| Formula | Symmetry | System | Theory | Remark | Total magnetic moment per atom [μ_B/atom] | experiment |
|---|---|---|---|---|---|---|
| CdMnTe$_{2}$ | Cm | under biaxial strain of -0.75% in the (001) plane | DFT-PBE | - | 0.00 | - |
| Co$_{4}$Pd$_{3}$Ni | Amm2 | under biaxial strain of -3% in the (001) plane | DFT-PBE | - | 1.09 | - |
| B2 CoFe | - | under biaxial strain of -1% in the (001) plane | DFT-PBE | - | 2.26 | unstrained Fe0.5Co0.5 (Pm-3m): saturation moment per atom = 2.42 μB (magnetization) |
| HfZr$_{3}$Cr$_{2}$N$_{6}$ | P-3m1 | - | DFT-PBE | - | 0.41 | - |
| Ti$_{2}$WVO$_{8}$ | Cmmm | - | DFT-PBEsol | not the ground state | 0.22 | - |
| Ti$_{2}$TaWCo$_{8}$ | R3m | - | DFT-PBE | - | 0.18 | - |
| Ru2Co3Ni3 | P4mm | on the lattice of Fe2Co3Ni3 | DFT-PBEsol | - | 0.45 | - |
| CoPdF4 | Cmmm | +1.5% biaxial strain in the (001) plane, other dimensions held | DFT-PBE | - | 0.22 | - |
| Mn$_{2}$NiAuSb$_{2}$ | R3m | under 8 GPa pressure | DFT (LDA) | - | 1.43 | - |
| BaSrRu$_{2}$O$_{6}$ | Imm2 | under uniaxial strain of -1.5% in the [010] direction | AM05 | - | 0.20 | - |
| NiZnTi$_{2}$O$_{6}$ | R3 | -3% [1-100] uniaxial strain, lateral dimensions fixed | DFT-PBEsol | - | 0.20 | - |
| ScBi$_{2}$FeO$_{6}$ | R3 | under biaxial strain of +0.5% in the (0001) plane | PBE+U | - | 0.50 | - |
| FeCo3 | P-3m1 | P-3m1 order with 25% unlike pairs | DFT (r2SCAN) | - | 2.01 | - |
| CoNi$_{2}$Fe$_{2}$ | I4/mmm | - | DFT-PBE | - | 1.69 | - |
| SrMnSbF | P4/nmm | under biaxial strain of -0.75% in the (001) plane | DFT-PBEsol | - | 0.00 | - |
| PbMnTiO$_{4}$ | I4mm | - | LDA+U | - | 0.45 | - |
| Mn$_{7}$FeNi$_{8}$ | Fmmm | - | r²SCAN+rVV10 | - | 2.32 | - |
| Mn$_{3}$PtNi$_{8}$ | P4/mmm | under biaxial strain of +1.2% in the (001) plane | DFT-PBE | - | 1.23 | - |
| CaRuO$_{3}$ | I4/mcm | - | DFT (LDA) | - | 0.25 | - |
| Na$_{2}$Mn$_{3}$InO$_{8}$ | R-3m | - | PBE+U | - | 0.71 | - |
| Eu$_{3}$ZrBi$_{3}$Sb$_{2}$ | P6$_{3}$/mcm | - | PBE+U | - | 0.78 | - |
| dhcp Co | - | - | MS2 | - | 1.73 | Co (phase not stated): saturation moment per atom = 1.72 μB (saturation moment) |
| MoVP$_{2}$I$_{2}$ | P-6m2 | under 1.5 GPa pressure | HSEsol | doubtful | 0.52 | - |
| MnCoAgGe | F-43m | - | AM05 | - | 1.01 | - |
| Fe3NiO | Pm-3m | - | DFT-PBEsol | doubtful | 1.56 | - |
| Sr$_{2}$ScNiO$_{5}$ | Ima2 | - | DFT (r2SCAN) | - | 0.00 | - |
| VTaO$_{4}$ | I4$_{1}$md | - | DFT-PBE | - | 0.33 | - |
| Ba$_{2}$MnFeO$_{6}$ | P4/mmm | - | DFT-PBE | - | 0.68 | - |
| Rb2CoSi2O6 | C2221 | - | DFT (r2SCAN) | - | 0.27 | - |
| MnPtIn | P6$_{3}$/mmc | - | DFT (LDA) | - | 1.27 | - |
| CoO$_{2}$ | - | freestanding sheet | DFT (LDA) | doubtful: the smearing may have much effect on the result | 0.31 | - |
| PdCoNi$_{2}$ | P-6m2 | - | DFT (LDA) | - | 0.84 | - |